Calculated properties

LDA gives Se at the S position in CS<sub>3</sub>Te<sub>3</sub>Y<sub>8</sub> [R-3m] (site fraction 1/6) (remark: doubtful: it includes the strain energy of another functional's geometry) a substitution energy of 0.9 eV.
SG4 predicts that Se substituting for P in Sc6P2Te3S [P-1] (1 in 6) has a substitution energy of -0.1 eV.
r²SCAN predicts that a neutral P vacancy (site 2 of 2) in Al<sub>6</sub>As<sub>4</sub>GaP<sub>3</sub> [P-1] (calculated in a cell of 28 atoms) has a mean outward shift of the defect site's first shell of neighbours of 0.258 Å and a largest shift of a host atom of 0.322 Å.
HSE06 predicts that the ClCuI (010) surface [P-1] (11.7 Å thick layer) (remark: doubtful: the run may have ended in a false, metastable or unconverged electronic or spin state) has a density of states within about 0.2 eV of the Fermi level of 0.609 states/eV per atom.
HSE06 gives Fe at the Cu position in CaCu<sub>3</sub>Ir<sub>4</sub>O<sub>12</sub> [Im-3] (site fraction 1/6) a net spin moment of the cell of 1 μB and a largest spin moment on one atom of 2.970 μB.
r²SCAN predicts that Ti substituting for Sc in RbScGeBr6 [P312] (1 in 6) has a lattice constant a of 7.069 Å, a lattice constant c of 7.600 Å, a mean distance from the doped site to its 6 nearest neighbours of 2.598 Å and a change in volume per atom of -0.280 %.
r²SCAN predicts that Zn at the Al position (site 6 of 7) in Al<sub>7</sub>As<sub>5</sub>GaP<sub>3</sub> [Pm] (site fraction 1/14) has a lattice constant a of 9.719 Å, a lattice constant b of 3.929 Å, a lattice constant c of 9.729 Å, a mean distance from the doped site to its 4 nearest neighbours of 2.425 Å and a change in volume per atom of -0.138 %.
r²SCAN gives Cl at the S position in roquesite (CuInS<sub>2</sub>) (site fraction 1/16) a lattice constant a of 5.556 Å, a lattice constant c of 11.25 Å, a mean distance from the doped site to its 4 nearest neighbours of 2.759 Å and a change in volume per atom of 2.322 %.
PBEsol gives AgCuNi<sub>6</sub> [P-1] (remark: doubtful: it relaxed to a cell whose proportions differ from the given one's by over 8%) a volume of 11 Å³/atom.
r²SCAN predicts that a (10-10) film of Na3Ba3As2Bi (about 7 Å thick (on the ordered crystal's own axes), with Sr for the outermost Ba) has an ionization potential of 2.7 eV.
r²SCAN gives Fe<sub>2</sub>Ge<sub>2</sub>Yb [I4/mmm] a lattice constant a of 3.898 Å and a lattice constant c of 10.92 Å. Experiment gives it a = 3.936, c = 10.455 Å (powder XRD).
HSE06 gives the FeNi<sub>3</sub> (100) surface [P4/nmm] (7.3 Å thick layer) a calculated band gap of 0.0 eV.
r²SCAN+SOC gives neutral Zn on the Pt site (3-fold site) in Pt<sub>4</sub>Sr<sub>3</sub>Zn<sub>4</sub> [Immm] (calculated in a cell of 33 atoms) a density of states within about 0.4 eV of the Fermi level of 0.360 states/eV per atom.
SevenNet-0 (machine-learned potential) predicts that Ir5RhAl6 [Cmmm] has a volume of 14 Å³/atom.
r²SCAN+rVV10 gives the PdSn (10-10) surface [P6<sub>3</sub>/mmc] (3.5 Å thick layer) a density of states within about 0.2 eV of the Fermi level of 0.566 states/eV per atom.
HSE06 gives the BaCaGe<sub>2</sub>Ni<sub>4</sub> (11-20) surface [P-6m2] (10.2 Å thick layer) a work function of 3.2 eV.